Computed values

With PBEsol on HSE06 bands + SOC, we obtain for SnS$_{2}$ (tin disulfide) (I$\bar{4}$2d, #122) an electron mobility at 300 K (mean over directions) of 86.40 cm²/(V s), an electron mobility at 300 K (in the basal plane) of 89.20 cm²/(V s) and an electron mobility at 300 K (along c) of 80.79 cm²/(V s). In the lab, SnS2 (P-3m1) shows an electron mobility of 46 cm²/(V s) (single crystal, 298 K, n-type, vapor transport, annealed 500 C in sulfur), an electron mobility of 51.5 cm²/(V s) (295 K, Hall mobility, highest value in a review's table) and an electron mobility of 18 cm²/(V s) (Hall mobility, n-type).
With PBEsol on HSE06 bands + SOC, we obtain for SrCaSSe (R3m, #160) an electron mobility at 300 K (mean over directions) of 58.34 cm²/(V s), an electron mobility at 300 K (in the basal plane) of 58.38 cm²/(V s) and an electron mobility at 300 K (along c) of 58.27 cm²/(V s).
With PBEsol on HSE06 bands + SOC, we obtain for MgZnO2 (R3m) (at 2 GPa) an electron mobility at 300 K (mean over directions) of 222.1 cm²/(V s), an electron mobility at 300 K (in the basal plane) of 223.2 cm²/(V s) and an electron mobility at 300 K (along c) of 219.9 cm²/(V s).
With PBEsol on HSE06 bands + SOC, we obtain for MgCdO$_{2}$ (R$\bar{3}$m, #166) an electron mobility at 300 K (mean over directions) of 295.4 cm²/(V s), an electron mobility at 300 K (in the basal plane) of 274.6 cm²/(V s) and an electron mobility at 300 K (along c) of 337.1 cm²/(V s).
Calculations on InAl2N3 (P-3m1) (-0.8% uniaxial strain along [11-20]) with PBEsol on HSE06 bands + SOC yield an electron mobility at 300 K (mean over directions) of 459.5 cm²/(V s), an electron mobility at 300 K (along the stress) of 429.0 cm²/(V s), an electron mobility at 300 K (across the stress, on average) of 474.7 cm²/(V s), a hole mobility at 300 K (mean over directions) of 44.49 cm²/(V s), a hole mobility at 300 K (along the stress) of 36.80 cm²/(V s) and a hole mobility at 300 K (across the stress, on average) of 48.34 cm²/(V s).
With PBEsol on HSE06 bands + SOC, we obtain for AlSiP (P3m1, #156) an electron mobility at 300 K (mean over directions) of 527.3 cm²/(V s), an electron mobility at 300 K (in the basal plane) of 506.1 cm²/(V s), an electron mobility at 300 K (along c) of 569.6 cm²/(V s), a hole mobility at 300 K (mean over directions) of 137.7 cm²/(V s), a hole mobility at 300 K (in the basal plane) of 195.1 cm²/(V s) and a hole mobility at 300 K (along c) of 22.95 cm²/(V s).
With PBEsol on HSE06 bands + SOC, we obtain for SnSi$_{3}$ (R3m, #160) (-0.8% (0001) biaxial strain) (remark: doubtful) an electron mobility at 300 K (mean over directions) of 692.2 cm²/(V s) and an electron mobility at 300 K (in the strained plane, on average) of 689.4 cm²/(V s).
With PBEsol on HSE06 bands + SOC, we obtain for CaAl$_{2}$C$_{2}$ (P$\bar{3}$m1, #164) (-3.6% (0001) biaxial strain) an electron mobility at 300 K (mean over directions) of 173.4 cm²/(V s), an electron mobility at 300 K (in the strained plane, on average) of 231.4 cm²/(V s), an electron mobility at 300 K (normal to the strained plane) of 57.21 cm²/(V s), a hole mobility at 300 K (mean over directions) of 80.24 cm²/(V s), a hole mobility at 300 K (in the strained plane, on average) of 96.08 cm²/(V s) and a hole mobility at 300 K (normal to the strained plane) of 48.56 cm²/(V s).